Calculated properties

When InN (F-43m) is measured, the highest zone-centre phonon is 457 cm⁻¹ (film, Raman scattering). At the PW91 level, hexagonal InN ((11-20) plane strained biaxially by -1%) (remark: without LO-TO splitting) shows a highest zone-center phonon frequency of 535 cm-1.
According to GFN1-xTB (tight binding), Al4P3As [Amm2] (-1.2% biaxial strain in the (001) plane) (remark: without LO-TO splitting) has a highest zone-center phonon frequency of 392 cm-1.
At the MACE-MPA-0 (machine-learned potential) level, CaCd2As2 [P-3m1] (+1.5% biaxial strain in the (0001) plane) (remark: without LO-TO splitting) shows a highest zone-center phonon frequency of 156 cm-1.
According to MACE-MPA-0 (machine-learned potential), monoclinic MoNbS$_8$Ti$_2$ [#12] (remark: without LO-TO splitting) has a highest zone-center phonon frequency of 354 cm-1.
According to DFT (PBE), CdZnO2 [R3m] (remark: without LO-TO splitting) has a highest zone-center phonon frequency of 513 cm-1.
At the DFT (PBE) level, orthorhombic AlGa$_2$Sb$_3$ [#44] (remark: without LO-TO splitting) shows a highest zone-center phonon frequency of 303 cm-1.
According to DFT-LDA, tetragonal BaCuFTe [#129] (remark: without LO-TO splitting) has a highest zone-center phonon frequency of 258 cm-1.
At the SevenNet-0 (machine-learned potential) level, Hg3S2Te [P3m1] (remark: without LO-TO splitting) shows a highest zone-center phonon frequency of 251 cm-1.